{"compound": "Ta5WC6", "space_group": "C2/m", "method": "MACE-MPA-0 (machine-learned potential)", "cell volume per atom [Å^3/atom]": 11.1}
{"compound": "hexagonal Cu3 Ta4", "space_group": "P6/mmm", "method": "mBEEF", "cell volume per atom [Å^3/atom]": 14.7}
{"compound": "rhombohedral Al3 Ga2 In1 Sb6", "space_group": "R3", "method": "r2SCAN", "cell volume per atom [Å^3/atom]": 30.2}
{"compound": "monoclinic Hf3 S2 Se1 Ta1 Te5", "space_group": "Pm", "method": "r2SCAN+D3(BJ)", "cell volume per atom [Å^3/atom]": 27.3}
{"compound": "orthorhombic Co1 Cu2 Pt3", "space_group": "Pmm2", "method": "PET-OMat-S (machine-learned potential)", "cell volume per atom [Å^3/atom]": 13.8}
{"compound": "MnFe2Ni3", "space_group": "Amm2", "method": "MEAM (force field)", "cell volume per atom [Å^3/atom]": 11.6}
{"compound": "orthorhombic As1 Ba2 Cu2 P1", "space_group": "Amm2", "method": "PET-MAD-S 1.6 (machine-learned potential)", "cell volume per atom [Å^3/atom]": 24.2}
{"compound": "tetragonal As1 In1", "space_group": "P42/mnm", "method": "PBEsol", "cell volume per atom [Å^3/atom]": 29.8, "lab value": "As1 In1 (F-43m): volume = 27.79 Å³/atom (diffraction)"}
{"compound": "orthorhombic Mg2 Pd3 Pt1", "space_group": "Cmmm", "method": "PBEsol", "cell volume per atom [Å^3/atom]": 15.2}
{"compound": "monoclinic Co2 Cu3 Ni2", "space_group": "Cm", "method": "r2SCAN", "cell volume per atom [Å^3/atom]": 11.0}
{"compound": "rhombohedral ordered Mo1.5W1.5Si", "space_group": "R32", "method": "WC", "cell volume per atom [Å^3/atom]": 14.7}
{"compound": "orthorhombic Fe2 Ni1 Pt6", "space_group": "Fmmm", "method": "MACE-MPA-0 (machine-learned potential)", "cell volume per atom [Å^3/atom]": 14.5}
{"compound": "monoclinic Hg2 O4 Sr1 Zn1", "space_group": "P2/m", "method": "MACE-MPA-0+D3(BJ) (machine-learned potential)", "cell volume per atom [Å^3/atom]": 16.7}
{"compound": "tetragonal In1 Mo1 O4", "space_group": "I41md", "method": "MACE-MPA-0 (machine-learned potential)", "cell volume per atom [Å^3/atom]": 12.6}
{"compound": "TiNiAl5", "space_group": "Cm", "method": "EAM (force field)", "remark": "doubtful: it relaxed to a cell whose proportions differ from the given one's by over 8%", "cell volume per atom [Å^3/atom]": 16.2}
{"compound": "monoclinic Br4 I2 Rb2 Te1", "space_group": "C2/m", "method": "PET-OMAD-S+D3(BJ) (machine-learned potential)", "cell volume per atom [Å^3/atom]": 34.2}
{"compound": "tetragonal Cu4 Sc1 Zr3", "space_group": "P4/mmm", "method": "PBEsol", "cell volume per atom [Å^3/atom]": 16.7}
{"compound": "monoclinic Ba1 Sn2 Te3", "space_group": "C2/m", "method": "PET-MAD-S 1.6 (machine-learned potential)", "cell volume per atom [Å^3/atom]": 36.2}
{"compound": "monoclinic Ag3 Ni2 O6 Pt1", "space_group": "C2/m", "method": "PBEsol", "cell volume per atom [Å^3/atom]": 11.9}
{"compound": "orthorhombic Au1 Sr2", "space_group": "Pnnm", "method": "r2SCAN+SOC", "cell volume per atom [Å^3/atom]": 41.4}
{"compound": "SrAgSbSe3", "space_group": "P21/m", "method": "PBEsol", "cell volume per atom [Å^3/atom]": 25.6}
{"compound": "rhombohedral Mo1 Ta2 W2", "space_group": "R-3m", "method": "r2SCAN", "cell volume per atom [Å^3/atom]": 16.5}
{"compound": "orthorhombic C3 Zr4", "space_group": "Cmmm", "method": "PET-OMAD-S (machine-learned potential)", "cell volume per atom [Å^3/atom]": 14.5}
{"compound": "tetragonal Ag5 Au1", "space_group": "P4/mmm", "method": "PBEsol", "cell volume per atom [Å^3/atom]": 16.7}